Computed values

We ran DFT-PBE on YScAlN3 [C2/m] and found that its average volume per atom is 11.7 Å3/atom.
When 2H-Si0.5Ge0.5 is calculated with DFT-PBE, the average volume per atom is 21.9 Å3/atom.
We ran WC on BaPtBi [P-6m2] (at 2 GPa) and found that its average volume per atom is 29.4 Å3/atom.
We ran PET-OMat-S (machine-learned potential) on NiZr [Pm-3m] and found that its average volume per atom is 16.5 Å3/atom. Experimentally, NiZr (Cmcm) has a volume of 16.65 Å³/atom (diffraction).
We ran DFT-PBEsol on ZrO2 [P42/nmc] (+2.4% biaxial strain in the (001) plane) and found that its average volume per atom is 11.5 Å3/atom. As measured, unstrained ZrO2 (P42/nmc) has a volume of 11.16 Å³/atom (diffraction).
We ran DFT-PBEsol on La2SnN2S2 [P-6m2] (under 2 GPa pressure) and found that its average volume per atom is 19.6 Å3/atom.
We ran DFT-r2SCAN on ordered Sn0.5Si1.5GeC [Pm] (under 20 GPa pressure) and found that its average volume per atom is 13.6 Å3/atom.
When Li2BaGa2 [I4/mmm] is calculated with RPBE, the average volume per atom is 25.6 Å3/atom.
We ran DFT-PBEsol on Ge2Sb2S5 [Cm] and found that its average volume per atom is 22.6 Å3/atom.
When ordered IrNi3Ge0.5Si3.5 [Pm] ((001) in-plane biaxial strain of +0.5%) is calculated with DFT-r2SCAN, the average volume per atom is 12.8 Å3/atom.
We ran LDA+U on ordered Ba0.5Sr0.5ZrO3 [P4/mmm] and found that its average volume per atom is 14.1 Å3/atom.
We ran DFT-PBEsol on Nb2N (diniobium nitride) [P-3m1] and found that its average volume per atom is 13.4 Å3/atom.
When Ag5InSn2 [Pmm2] is calculated with DFT (LDA), the average volume per atom is 18.8 Å3/atom.
When zinc-blende cadmium telluride is calculated with Stillinger-Weber (force field), the average volume per atom is 34.4 Å3/atom. As measured, it has a volume of 34.01 Å³/atom (diffraction).
When monoclinic CoSb2 [P21/c] is calculated with PET-MAD-S 1.6 (machine-learned potential), the average volume per atom is 20.1 Å3/atom.
We ran CHGNet 0.3.0 (machine-learned potential) on MgCd2ZnO4 [R3m] and found that its average volume per atom is 14.7 Å3/atom.
We ran PBE+D3 on GeS2 (germanium disulfide) [P42/nmc] and found that its average volume per atom is 22.6 Å3/atom. Experimentally, GeS2 (I-42d) has a volume of 22.88 Å³/atom (diffraction).
When Zn2AsI [P-6m2] is calculated with revPBE, the average volume per atom is 24.2 Å3/atom.
When Ca2PbHfO6 [I4/m] is calculated with PET-OMat-S (machine-learned potential), the average volume per atom is 13.8 Å3/atom.
When NiAs-type SnCu ([0001] axis strained uniaxially by -1.5%) is calculated with PET-OMat-S (machine-learned potential), the average volume per atom is 19.3 Å3/atom. As measured, unstrained SnCu (P63/mmc) has a volume of 19.33 Å³/atom (diffraction).
We ran DFT-PBE on Y2GeO5 (yttrium oxyorthogermanate) [C2/c] ((001) in-plane biaxial strain of -1.6%) and found that its average volume per atom is 14.5 Å3/atom. In experiments on unstrained Y2GeO5 (C2/c), the volume is 14.09 Å³/atom (300 K, diffraction).
We ran DFT-PBEsol on diamond-cubic germanium [Fd-3m] and found that its average volume per atom is 22.8 Å3/atom. In experiments on it, the volume is 22.63 Å³/atom (diffraction).
When PbHgS2 [R-3m] is calculated with PBEsol+D3(BJ), the average volume per atom is 22.1 Å3/atom.
We ran SevenNet-0+D3(BJ) (machine-learned potential) on K2ClBr [R-3m] and found that its average volume per atom is 32.9 Å3/atom.
We ran DFT-PBEsol on YB3O6 (yttrium metaborate) [Ibam] ((100) in-plane biaxial strain of -2.4%) and found that its average volume per atom is 9.4 Å3/atom.
We ran PBE+D3(BJ) on ordered Ti0.5Zr0.5S2 [P-6m2] and found that its average volume per atom is 19.9 Å3/atom.
We ran vdW-DF-cx on ZnPbSe2 [P4mm] (under 2 GPa pressure) and found that its average volume per atom is 24.8 Å3/atom.
When ordered Ga0.75Al0.25 [I4/mmm] is calculated with PET-OMat-S (machine-learned potential), the average volume per atom is 18.2 Å3/atom.
When ordered Hf0.5Ti0.5Si2 [P2/c] is calculated with DFT-PBE, the average volume per atom is 15.2 Å3/atom.
We ran DFT-PBEsol on A-type lutetium oxide [P-3m1] (remark: doubtful) and found that its average volume per atom is 12.5 Å3/atom. Experiment gives Lu2O3 (I213) a volume of 14.02 Å³/atom (diffraction).
We ran DFT-PBE on CoPt3GeSi3 [Pm] and found that its average volume per atom is 14.7 Å3/atom.
When AuPdSn2 [P-3m1] is calculated with r2SCAN+SOC, the average volume per atom is 21.2 Å3/atom.